Compound; Symmetry; Functional; Proportion of atoms other than O and H forming aqueous or gaseous species at 0 V and pH 0 [%]; Volume of oxygen-bearing solid decomposition products relative to the original volume at 0 V and pH 0; Gibbs free energy relative to the stable Pourbaix phases at 0 V and pH 0 [eV per atom]
orthorhombic Ti3CN2; #71; a Pourbaix diagram (r2SCAN, with tabulated energies of ions and oxides); 100; 0.0; 1.34
Ti4CN3; R-3m; a Pourbaix diagram (r2SCAN, with tabulated energies of ions and oxides); 100; 0.0; 1.30